{"formula": "MnBiScTe4", "case": "2D sheet", "xc": "RPBE", "net magnetic moment [μB/atom]": 0.7}
{"formula": "Zn2Pb", "sg": "Fd-3m", "xc": "PET-OMat-S (machine-learned potential)", "volume [Å³/atom]": 21}
{"formula": "BaSrZr2O6", "sg": "Pmm2", "xc": "SevenNet-0 (machine-learned potential)", "bulk modulus [GPa]": 144}
{"formula": "In3AuSn", "sg": "Cm", "xc": "DFT (r2SCAN)", "remark": "doubtful: it includes the strain energy of another functional's geometry", "formation energy [eV/atom]": -0.1}
{"formula": "ScInAlN3", "sg": "P3m1", "case": "under uniaxial strain of -0.75% in the [11-20] direction", "xc": "hybrid DFT (HSE06)", "computed band gap [eV]": 2.5}
{"formula": "La2WTe6", "sg": "R-3", "case": "at 1.5 GPa", "xc": "DFT (r2SCAN)", "density of states within about 0.2 eV of the Fermi level [states/eV per atom]": 0.596}
{"formula": "RhCo", "sg": "P-6m2", "xc": "DFT (r2SCAN)", "remark": "doubtful: it includes the strain energy of another functional's geometry", "energy relative to the CuPt type structure [meV/atom]": -22.25}
{"formula": "K2CaH2Br2", "sg": "P4/mmm", "xc": "HSE06@PBE", "computed smallest direct gap [eV]": 4.856}
{"formula": "ScCd2", "sg": "Fd-3m", "xc": "PET-MAD-S 1.6 (machine-learned potential)", "volume [Å³/atom]": 22}
{"formula": "kagome FeSn", "sg": "P6/mmm", "lab value": "ordered moment 1.5 μB (B35, for Fe, 77 K)", "xc": "DFT-PBE", "remark": "not the ground state", "density of states within about 0.2 eV of the Fermi level [states/eV per atom]": 0.802, "spin polarisation near the Fermi level [%]": -18.31, "largest spin moment on one atom [μB]": 1.980}
{"formula": "Au2S3", "sg": "Fdd2", "lab value": "Au2S3 (amorphous): density 8.75 g/cm³", "xc": "DFT-PBE", "density [g/cm³]": 7.550, "mean distance to the nearest neighbour [Å]": 2.371, "lattice constant a [Å]": 11.71, "lattice constant b [Å]": 14.42, "lattice constant c [Å]": 5.108, "mean distance from the S site to its first shell of neighbours [Å]": 2.402}
{"formula": "Zr3Ge3N8", "sg": "R3", "xc": "HSE06@PBE", "computed band gap [eV]": 2.2}
{"formula": "Hf3Si3N8", "sg": "P-6", "xc": "DFT (LDA)", "hole mass (harmonic mean over directions) [m_e]": 1.760}
{"formula": "TiIrO4", "sg": "I-4m2", "case": "under uniaxial strain of -1% in the [110] direction", "xc": "DFT-PBE", "volume [Å³/atom]": 12}
{"formula": "HfZrO4", "sg": "P21/m", "case": "[001], [010] shear strain component = +1.12%", "xc": "MACE-MPA-0+D3(BJ) (machine-learned potential)", "energy relative to the unstrained cell [meV/atom]": 0.301, "shear stress [GPa]": 0.699}
{"formula": "B2 CoAl", "sg": "Pm-3m", "case": "lattice parameters set to CoFe values", "xc": "DFT-PBEsol", "mean distance to the nearest neighbour [Å]": 2.433, "mean distance from the Al site to its 8 nearest neighbours [Å]": 2.433}
{"formula": "MgZnO2", "sg": "R3m", "case": "(0001) in-plane biaxial strain of +1.5%", "xc": "MACE-MPA-0 (machine-learned potential)", "remark": "without LO-TO splitting", "highest zone-center phonon frequency [cm-1]": 503}
{"formula": "Hf3Zr2S10", "case": "2D sheet, uniaxial Δa/a0 = +0.5%, with a the shortest lattice vector", "xc": "DFT-PBEsol", "ionization energy [eV]": 6.3}
{"formula": "IrMnCoSi", "sg": "F-43m", "xc": "MACE-MPA-0 (machine-learned potential)", "bulk modulus [GPa]": 227}
{"formula": "HfZr3O8", "sg": "Amm2", "case": "under uniaxial strain of -4.5% in the [001] direction", "xc": "DFT-PBE", "lattice constant a [Å]": 3.633, "lattice constant b [Å]": 7.263, "lattice constant c [Å]": 10.06, "density [g/cm³]": 7.257, "mean distance to the nearest neighbour [Å]": 2.093, "shortest distance from Hf to its first shell of neighbours [Å]": 2.085}
{"formula": "AlBN2", "sg": "Pmc21", "case": "under uniaxial strain of +1% in the [100] direction", "xc": "DFT-PBEsol", "energy relative to the unstrained cell [meV/atom]": 1.078, "uniaxial stress, positive in tension [GPa]": 4.465}
{"formula": "rutile GeO2", "case": "under uniaxial strain of +1.6% in the [100] direction", "lab value": "unstrained GeO2 (P42/mnm): volume 9.20 Å³/atom (diffraction)", "xc": "SevenNet-l3i5 (machine-learned potential)", "volume [Å³/atom]": 10}
{"formula": "defect chalcopyrite CdGa2Se4", "case": "(001) in-plane biaxial strain of +1.5%", "lab value": "unstrained CdGa2Se4 (defect chalcopyrite, I-4): a = 5.743, c = 10.73 Å (298 K), density 5.32 g/cm³", "xc": "DFT (r2SCAN)", "lattice constant a [Å]": 5.901, "lattice constant c [Å]": 10.62, "density [g/cm³]": 5.098, "mean distance to the nearest neighbour [Å]": 2.458, "shortest distance from Ga to its first shell of neighbours [Å]": 2.422, "longest distance from Ga to its first shell of neighbours [Å]": 2.425}
{"formula": "GaAlP2", "sg": "R3m", "case": "+2% biaxial strain in the (11-20) plane", "xc": "GFN1-xTB (tight binding)", "volume [Å³/atom]": 23}